DFT results

In3P2O8 [No. 220], (1 0 0) face; r2SCAN; surface formation energy: 0.81 J/m²
příbramite (CuSbSe2) [No. 62]; r2SCAN; net spin moment: 0.00 μB/atom
Cs3BS3 [No. 14]; r2SCAN; density: 3.52 g/cm³; formation energy ΔE_cp relative to the most competing phases: -128 meV atom⁻¹; cohesion energy: 3.69 eV/atom
AlLiGeSe4 [No. 82]; r²SCAN+rVV10; bulk modulus B_0: 31 GPa
vanadium molybdenum oxide V2Mo2O7 [No. 2]; r2SCAN; maximum atomic magnetic moment μ_max: 1.29 μ_B; saturation magnetization: 0.40 T; absolute value of the spin polarization at E_F: 74 %; lowest energy among non-FM spin configurations, referenced to FM: 10 meV per magnetic atom
hafnium zirconium oxide Hf2ZrO6 [No. 137]; HSE06; net spin moment: 0.00 μB/atom
titanium tin oxide Ti11SnO24 [No. 162]; r2SCAN; net spin moment: 0.00 μB/atom
Mn3Ge2O10 [No. 8]; r2SCAN (remark: the magnetic order is undecided); net spin moment: 0.20 μB/atom
Co2ThCAs [No. 63]; r2SCAN; bulk modulus B_0: 147 GPa
cubic La2O3 [No. 206]; HSE06, of the electrons alone, at long wavelengths; Δn: 0.000; refraction index: 1.930; vs measured: La2O3 (P-3m1): refractive index = 2
ordered HfSn0.5Si0.5 [No. 51]; r2SCAN; net spin moment: 0.00 μB/atom
ReMo2AuBi4O16 [No. 1]; r2SCAN; V/N: 14.9 Å³/atom
ytterbium yttrium hafnium selenide YbY2HfSe6 [No. 146]; HSE06; calculated min. direct gap: 1.72 eV; calculated band gap including spin-orbit coupling: 1.13 eV
Au3CuY3CaSi4 [No. 187], (10-11) face; r2SCAN; surface formation energy: 1.32 J/m²
CaLaAlSiN4 [P21]; PBEsol ΔSCF, scaled to measurement; predicted lowest Ce³⁺ 4f → 5d excitation energy: 3.05 eV
KC3ON4H [No. 43]; r2SCAN; density: 2.08 g/cm³; formation energy ΔE_cp relative to the most competing phases: 44 meV atom⁻¹; cohesion energy: 5.27 eV/atom
BeCaPH [No. 129]; HSE06; calculated energy gap: 1.82 eV
lithium chromium oxide Li2Cr2O7 [No. 2]; HSE06; calculated min. direct gap: 3.85 eV
Th5La7Cs4Ge10Se14 [No. 156], (0001) face; r2SCAN; surface formation energy: 0.03 J/m²
W-Re compound WRe [No. 11], nonmagnetic calculation; r2SCAN; calculated energy gap: 0.00 eV
francium scandium oxide FrScO2 [No. 129], (0 0 1) face; r²SCAN+rVV10; surface formation energy: 0.18 J/m²
niobium oxide Nb10O23 [No. 2]; r2SCAN; ΔH_f: -2.85 eV/atom
AgPN2 [No. 119]; r2SCAN; net spin moment: 0.00 μB/atom
Ba6NiBi2 [Amm2], (010) surface; r2SCAN; surface formation energy: 0.31 J/m²